Within GGA-PBEsol, the point defect Te_Se (5-fold site) in BaBiSe3 (P-1) (1/18 substitution) is found to have a ΔE_sub of 0.6 eV.
CoPdNi (C2/m) was studied in r2SCAN-L, where its magnetic moment equals 1.0 Bohr magnetons per atom.
The point defect H_i^× in MnRu2As (Fm-3m) (supercell size: 32 atoms, reference: pure elements) was studied in r²SCAN, where its formation enthalpy equals 1.1 eV.
Ti2Ir3Sn2 (R3m) was studied in PET-OMat-S (machine-learned potential), where its wavenumber of the lowest-lying optical phonon at the Brillouin zone centre (negative if imaginary) equals 72.91 cm⁻¹.
SrBiAsS6 (P312) was studied in PET-OMAD-S (machine-learned potential) (remark: doubtful: the cell and its end members may not have kept one structure), where its ΔH_mix relative to SrBi2S6 (P-31m) and SrAs2S6 (P-31m) equals 11.35 meV atom⁻¹.
The (100) face of PdAuAg (C2) (4.6-Å-thick slab) was studied in GGA-PBEsol (remark: doubtful), where its E_vac − E_F equals 5.2 eV.
The point defect Se_As (next to 1 Al and 3 Ga) in Ga2Al4N3As3 (P3m1) (1/9 substitution) was studied in GGA-PBEsol, where its ΔE_sub equals -0.1 eV.
The (010) face of Rb2Pd3S4 (Fddd) (10.7-Å-thick slab) was studied in r²SCAN, where its E_vac − E_F equals 4.2 eV.
The (11-20) face of PtCuAl3 (P3m1) (6.3-Å-thick slab) was studied in AM05 (remark: doubtful: it includes the strain energy of another functional's geometry), where its surface energy per unit area equals 1.5 J/m^2.
The (110) face of Hf5Te4 (I4/m) (22.5-Å-thick slab) was studied in r²SCAN, where its E_vac − E_F equals 3.5 eV.
Within HSE, the (10-10) surface of Mg3Ir2PdIn3 (P-62m) (13.3 Å film) is found to have a density of states N(E) averaged over approximately E_F ± 0.2 eV of 0.342 states/eV per atom.
Within BEEF-vdW, a slab cut parallel to the (100) plane of Au2InSn (film thickness ca. 8 Å, Miller–Bravais indices {11-20} in the underlying hexagonal lattice) is found to have an E_vac − E_F of 4.5 eV.
The (100) surface of RbCuF3 (I4/mcm) (5.9 Å film) was studied in r²SCAN, where its E_vac − E_F equals 6.0 eV.
Within HSE, the (11-20) face of Nb2CSb (R-3m) (11.4-Å-thick slab) (remark: doubtful: it includes the strain energy of another functional's geometry) is found to have a surface energy per unit area of 2.0 J/m^2.
Within LDA, the (0001) face of Mg3YCu3 (P6_3/m) (10.9-Å-thick slab) is found to have a density of states N(E) averaged over approximately E_F ± 0.2 eV of 0.535 states/eV per atom.
A slab cut parallel to the (0001) plane of CoPd (film thickness ~8 Å, {111}-oriented with respect to the parent cubic axes, Ag in place of the outermost Pd) was studied in LDA, where its magnetic moment equals 0.8 Bohr magnetons per atom.
A 2D sheet of IrSnSe4 (C2/m) (number of layers: 1) was studied in r2SCAN+D3(BJ), where its cleavage energy equals 0.5 J/m^2.
Within r2SCAN+rVV10, the point defect Co_V^× in CaCo3V4O12 (Im-3) (periodic cell with 40 atoms) is found to have a largest on-site spin moment of 2.421 μB.
The (11-20) surface of CuGaTe2 (P3m1) (8.5 Å film) was studied in GGA-PBEsol, where its E_vac − E_VBM equals 4.7 eV.
The (101) face of MgZr5Zn4 (P4/mmm) (13.0-Å-thick slab) was studied in r²SCAN, where its E_vac − E_F equals 3.9 eV.
The (001) face of vanadium tetraphosphide (C2/m) (19.5-Å-thick slab) was studied in r²SCAN, where its density of states N(E) averaged over approximately E_F ± 0.2 eV equals 0.344 states/eV per atom.
TaNb3Co6Cu2 (Cm) was studied in HISS, where its density of states N(E) averaged over approximately E_F ± 0.4 eV equals 0.597 states/eV per atom.
Sc3FeIn3Ge2 (P-62m) was studied in HSE, where its computed bandgap energy equals 0.0 eV.
A 2D sheet of TiP2S6 (R3) (number of layers: 2) was studied in LDA, where its hole conductivity effective mass (directional harmonic mean) equals 0.993 m_0.
Within AM05, the (001) surface of Ta2RuPt (C2/m) (14.5 Å film) is found to have a density of states N(E) averaged over approximately E_F ± 0.2 eV of 0.827 states/eV per atom.
The point defect Co_V in tetragonal VIr (1/16 substitution) was studied in GGA-PBEsol, where its density of states N(E) averaged over approximately E_F ± 0.4 eV equals 1.025 states/eV per atom, its DOS spin polarization near E_F equals 0.90 %, its net spin magnetisation per cell equals 1.557 μB and its largest on-site spin moment equals 0.575 μB.
MgPd2Sb (Fm-3m) was studied in r²SCAN, where its lattice constant a equals 6.489 Å, its theoretical density equals 8.725 g/cm^3, its mean nearest-neighbour distance equals 2.810 Å and its separation of the closest pair of atoms equals 2.810 Å. In the lab, MgPd2Sb (Fm-3m) shows a = 6.452 Å (full Heusler (MnCu2Al type), 300 K, powder XRD).
Within SG4, VRuGa (I4mm) (remark: doubtful: it includes the strain energy of another functional's geometry) is found to have a formation energy per atom of -0.4 eV atom⁻¹.
Within GGA-PBEsol, the point defect P_Se in La4Te2SeS (P2/m) (1/4 substitution) (remark: doubtful: the average over energy may be far from the value at the Fermi level itself, and can even change the other way) is found to have a density of states N(E) averaged over approximately E_F ± 0.4 eV of 0.506 states/eV per atom.
Within GGA-PBEsol, the (10-11) face of Ta2W2Mo (R-3m) (11.3-Å-thick slab) is found to have a density of states N(E) averaged over approximately E_F ± 0.2 eV of 0.834 states/eV per atom.
Within SevenNet-0 (machine-learned potential), V2Nb3Ta2C7 (R3m) is found to have a polycrystalline shear modulus in the Voigt-Reuss-Hill approximation of 97.86 GPa, an aggregate Young's modulus Y (VRH) of 264.9 GPa, an elastic modulus C11 of 444.1 GPa, an elastic modulus C12 of 239.8 GPa, an elastic modulus C13 of 241.7 GPa and an elastic modulus C33 of 385.2 GPa.
Within PET-MAD-S 1.6 (machine-learned potential), a neutral As vacancy (site 5 of 8) in In5Al3As8 (Cm) (32-atom cell, from the pure elements) is found to have a formation enthalpy of 3.1 eV.